Calculated properties

With PBE, we obtain for Ga2Sn2S5 [Pna21] a lattice constant a of 12.732 Å and a lattice constant c of 11.028 Å. Experiment gives Ga2Sn2S5 (Pna21) a = 12.41, b = 6.22, c = 10.88 Å (diffraction, on the paper's own axes).

Calculations on cubic platinum diarsenide [Pa-3, #205] with HSE06 yield a lattice constant a of 5.976 Å. When PtAs2 (Pa-3) is measured, a = 5.94 Å (sperrylite, pyrite type, X-ray diffraction).

With r2SCAN, we obtain for hexagonal Bi₃(TeO₆)(BO₃) [P6₃, #173] a lattice constant a of 8.796 Å and a lattice constant c of 5.865 Å. As measured, it has a = 8.751, c = 5.898 Å (293 K, diffraction).

With PBEsol, we obtain for Ru2TiSi [Fm-3m] a lattice constant a of 5.938 Å. In experiments on it, a = 5.96 Å (L2_1, powder, XRD Rietveld refinement).

Calculations on hexagonal Co₂Al₅ [P6₃/mmc, #194] with RPBE yield a lattice constant a of 7.729 Å and a lattice constant c of 7.643 Å. Experimentally, it has a = 7.671, c = 7.608 Å (Co2Al5 type).

Calculations on monoclinic BaNd₂Ti₃O₁₀ [P2₁/m, #11] with HSE06+D3 (remark: it relaxed far from the starting structure) yield a lattice constant a of 7.616 Å, a lattice constant b of 7.542 Å, a lattice constant c of 14.259 Å and a cell angle β of 97.55 degrees.

With HSE06, we obtain for triclinic tetravanadium heptoxide [P-1, #2] a lattice constant a of 5.524 Å, a lattice constant b of 6.833 Å, a lattice constant c of 6.960 Å, a cell angle α of 63.45 degrees, a cell angle β of 71.36 degrees and a cell angle γ of 76.34 degrees. Experiment gives it a = 5.504 Å (four-circle X-ray diffraction, on the paper's own axes).

With LDA, we obtain for rhombohedral chromium(III) fluoride [R-3c, #167] a lattice constant a of 4.806 Å and a lattice constant c of 13.031 Å. Experimentally, it has a = 4.989, c = 13.219 Å (VF3 type).

Calculations on tetragonal Zr₂Co [I4/mcm, #140] with r2SCAN+rVV10 yield a lattice constant a of 6.299 Å and a lattice constant c of 5.568 Å. Experiment gives it a = 6.36, c = 5.514 Å (303 K, powder XRD).

With r2SCAN+D4, we obtain for tetragonal Tl₆SI₄ [P4/mnc, #128] a lattice constant a of 9.365 Å and a lattice constant c of 9.810 Å. When it is measured, a = 9.176, c = 9.588 Å (293 K, diffraction).

With vdW-DF-cx, we obtain for Ag2In2GeSe6 [Cc] a lattice constant a of 12.662 Å, a lattice constant b of 7.513 Å, a lattice constant c of 12.624 Å and a cell angle β of 110.14 degrees. As measured, it has a = 12.692, b = 7.492, c = 12.644 Å (on the paper's own axes).

With LDA, we obtain for Sr2Si5N8 [Pmn21] a lattice constant a of 5.658 Å, a lattice constant b of 6.777 Å and a lattice constant c of 9.269 Å.